{"compound": "titanium platinum sulfide TiPtS₄", "space_group": "P2/m, monoclinic", "method": "LDA", "remark": "doubtful: it includes the strain energy of another functional's geometry", "formation energy [eV/atom]": -0.9}
{"compound": "Al₂PAs", "space_group": "R3m, rhombohedral", "method": "GFN1-xTB (tight binding)", "shear modulus (Hill average) [GPa]": 32.70, "Young's modulus (Hill average) [GPa]": 84.60, "elastic constant C11 [GPa]": 120.2, "elastic constant C12 [GPa]": 46.61, "elastic constant C13 [GPa]": 38.16, "elastic constant C33 [GPa]": 128.7}
{"compound": "scandium yttrium nitride Sc₄YN₅", "space_group": "R3̄m, rhombohedral", "method": "MACE-MPA-0 (machine-learned potential)", "bulk modulus [GPa]": 181}
{"compound": "aluminum indium gallium oxide AlInGa₂O₆", "space_group": "P3̄m1, trigonal", "system": "ε_biax = +1% in the (0001) plane", "method": "GLLB-SC", "electron effective mass [m_e]": 0.32}
{"compound": "B2 AlRu", "space_group": "Pm3̄m, cubic", "method": "PBE", "remark": "without LO-TO splitting", "highest zone-center phonon [cm-1]": 308}
{"compound": "Ti₂Nb₃C₂N₃", "space_group": "Amm2, orthorhombic", "method": "PBE", "magnetic moment [μB/atom]": 0.0}
{"compound": "SnBiSbTe4", "system": "sheet, +3% uniaxial strain in its plane, at right angles to a shortest lattice vector", "method": "PET-OMat-S (machine-learned potential)", "energy relative to the unstrained cell [meV/atom]": 3.558, "uniaxial stress, positive in tension [N/m]": 1.577}
{"compound": "BaSrZrTiO₆", "space_group": "Pmm2, orthorhombic", "system": "uniaxially strained by -1.6% along [001]", "method": "LAK", "electron effective mass [m_e]": 0.70}
{"compound": "WC-type NbN", "space_group": "P6̄m2, hexagonal", "system": "ε_biax = +1.5% in the (0001) plane", "method": "LAK", "density of states within about 0.2 eV of the Fermi level [states/eV per atom]": 0.074}
{"compound": "palladium niobium selenide Pd₃Nb₂Se₈", "space_group": "Pbam, orthorhombic", "system": "ε_biax = +1% in the (001) plane", "method": "r²SCAN", "longest distance from Se to its first shell of neighbours [Å]": 2.668, "strain normal to the (001) plane [%]": -0.174}
{"compound": "YSc2N3", "space_group": "C2/m", "method": "LDA", "lattice constant a [Å]": 16.79, "lattice constant b [Å]": 3.232, "lattice constant c [Å]": 5.601, "density [g/cm³]": 5.117, "mean distance to the nearest neighbour [Å]": 2.253, "β of the conventional cell [°]": 109.5}
{"compound": "Ti₂N₂ClBr", "space_group": "Pmm2, orthorhombic", "method": "PBE+D3(BJ)", "remark": "doubtful", "hole mass (harmonic mean over directions) [m_e]": 0.294}
{"compound": "CuPt-ordered InGaSb₂", "method": "LDA", "volume [Å³/atom]": 31}
{"compound": "europium cobalt germanide EuCo₉Ge₄", "space_group": "I4/mcm, tetragonal", "method": "PBE+U", "largest spin moment on one atom [μB]": 6.710}
{"compound": "titanium vanadium oxide TiVO₄", "space_group": "I4̄m2, tetragonal", "method": "LDA", "density of states within about 0.2 eV of the Fermi level [states/eV per atom]": 0.532, "spin polarisation near the Fermi level [%]": 83.43, "largest spin moment on one atom [μB]": 0.782}
{"compound": "Zr3Co3GeSi2", "space_group": "P-62m", "method": "WC", "density of states within about 0.2 eV of the Fermi level [states/eV per atom]": 0.713, "spin polarisation near the Fermi level [%]": 7.14, "largest spin moment on one atom [μB]": 0.280}
{"compound": "RbAgBr2", "space_group": "P-3m1", "method": "PET-OMat-S (machine-learned potential)", "elastic constant C11 [GPa]": 29.42, "elastic constant C12 [GPa]": 18.28, "elastic constant C13 [GPa]": 15.08, "elastic constant C33 [GPa]": 40.69, "elastic constant C44 [GPa]": 3.63}
{"compound": "MnBi2S2Te2", "system": "sheet", "method": "PBE", "magnetic moment [μB/atom]": 0.7}
{"compound": "Sr2IrO4", "space_group": "I4/mmm", "method": "PBEsol", "calculated band gap [eV]": 0.0, "measured": "Sr2IrO4 (I41/acd): band gap = 0.62 eV (charge gap, approximate)"}
{"compound": "B2 TiRu", "space_group": "Pm3̄m, cubic", "method": "optB88-vdW", "remark": "without LO-TO splitting", "highest zone-center phonon [cm-1]": 213}
{"compound": "magnesium cadmium oxide Mg₂CdO₃", "space_group": "Immm, orthorhombic", "method": "PBEsol", "remark": "doubtful: it includes the strain energy of another functional's geometry", "formation energy [eV/atom]": -2.2}
{"compound": "nickel tin antimonide Ni₃Sn₂Sb₂", "space_group": "C2/m, monoclinic", "system": "ε_biax = -2% in the (100) plane", "method": "optB88-vdW", "density of states within about 0.2 eV of the Fermi level [states/eV per atom]": 0.472, "energy relative to the unstrained cell [meV/atom]": 6.161, "mean in-plane stress, positive in tension [GPa]": -2.602}
{"compound": "aluminum nitride AlN", "system": "biaxially strained by -1.5% in the (0001) plane, cell otherwise fixed", "method": "LDA", "remark": "without LO-TO splitting", "highest zone-center phonon [cm-1]": 756, "measured": "AlN (F-43m): highest zone-centre phonon = 646 cm⁻¹ (film, infrared spectroscopic ellipsometry)"}
{"compound": "manganese zinc telluride MnZn₂Te₃", "space_group": "Cm, monoclinic", "system": "uniaxially strained by +1.6% along [100]", "method": "PBE", "volume [Å³/atom]": 30}